Calculations on TbB2 (P6/mmm) with B3LYP yield a formation energy per atom of -0.52 eV atom⁻¹.

With SCAN, we obtain for monoclinic BiVO8Se2 (P2_1/c) a formation energy per atom of -1.43 eV atom⁻¹.

With HSE06, corrected for spin-orbit coupling, we obtain for trigonal Cd2SrSb2 (P-3m1) a formation energy per atom of -0.62 eV atom⁻¹.

With PET-OMat (a learned potential that was trained on PBE), at its own relaxed structure and not DFT's, we obtain for tetragonal V5Si3 (I4/mcm) a formation energy per atom of -0.59 eV atom⁻¹. When it is measured, the formation enthalpy is -400 kJ/mol (298 K).

With revPBE, we obtain for green phase CuY2BaO5 a formation energy per atom of -2.53 eV atom⁻¹. When CuY2BaO5 (Pnma) is measured, the formation enthalpy is -2660 kJ/mol (orthorhombic Pnma, 298 K, dissolution calorimetry).

Calculations on C40 NbSi2 (P6_222) with optB88-vdW yield a formation energy per atom of -0.42 eV atom⁻¹. Measurements on it find a formation enthalpy of -32.1 kcal/mol (298 K).

Calculations on monoclinic V2NaO4 (C2/c) with BLYP yield a formation energy per atom of -2.37 eV atom⁻¹.

With BLYP, we obtain for Na2SrGeS4 (R3c) a formation energy per atom of -1.25 eV atom⁻¹.

With SCAN, we obtain for monoclinic Ti5Sr2Ba3O15 (C2/m) a formation energy per atom of -3.46 eV atom⁻¹.

With AM05, we obtain for orthorhombic In2La2BaSe7 (Pbam) a formation energy per atom of -1.44 eV atom⁻¹.

With revPBE+D3, we obtain for wurtzite BeO (P63mc) a formation energy per atom of -2.65 eV atom⁻¹. Measurements on it find a formation enthalpy of -609.4 kJ/mol (bromellite, 298.15 K).

Calculations on hexagonal CuDyGe (P6_3mc) with r2SCAN0 yield a formation energy per atom of -0.83 eV atom⁻¹.

Calculations on monoclinic Sn4Ni3 (C2/m) with PBE+D3 yield a formation energy per atom of -0.27 eV atom⁻¹. Measurements on Sn4Ni3 (C2/m) find a formation enthalpy of -168 kJ/mol, or -0.249 eV per atom.

Calculations on chalcopyrite GaCuTe2 with r2SCAN+D4 yield a formation energy per atom of -0.33 eV atom⁻¹. In experiments on it, the formation enthalpy is -168.2 kJ/mol.

Calculations on trigonal Nb4Sr5O15 (P-3c1) with revPBE+D3 yield a formation energy per atom of -2.91 eV atom⁻¹.

With revPBE, we obtain for monoclinic EuKGeS4 (P2_1) a formation energy per atom of -1.08 eV atom⁻¹.

Calculations on L21 SnCuRh2 with BLYP yield a formation energy per atom of -0.22 eV atom⁻¹.

Calculations on orthorhombic Cs2Ba3P4O14 (P2_12_12_1) with PBE0 yield a formation energy per atom of -2.75 eV atom⁻¹.

Calculations on monoclinic KAsSe2 (Cc) with optB86b-vdW yield a formation energy per atom of -0.62 eV atom⁻¹.

With vdW-DF2, we obtain for orthorhombic CuMg2 (Fddd) a formation energy per atom of -0.17 eV atom⁻¹. Experiment gives it a formation enthalpy of -29.41 kJ/mol (calorimetry).

With r2SCAN+D4, we obtain for CsB3O5 (P212121) a formation energy per atom of -2.60 eV atom⁻¹.

With PET-OMATPES (a learned potential that was trained on r2SCAN), at its own relaxed structure and not DFT's, we obtain for AlBr3 (P21/c) a formation energy per atom of -1.26 eV atom⁻¹. As measured, AlBr3 (P21/c) has a formation enthalpy of -511.3 kJ/mol (monoclinic, 298 K).

With revPBE+D3, we obtain for EuIr2Si2 (I4/mmm) a formation energy per atom of -1.03 eV atom⁻¹.

Calculations on rhombohedral CsGeBr3 with DFT-LDA yield a formation energy per atom of -1.13 eV atom⁻¹.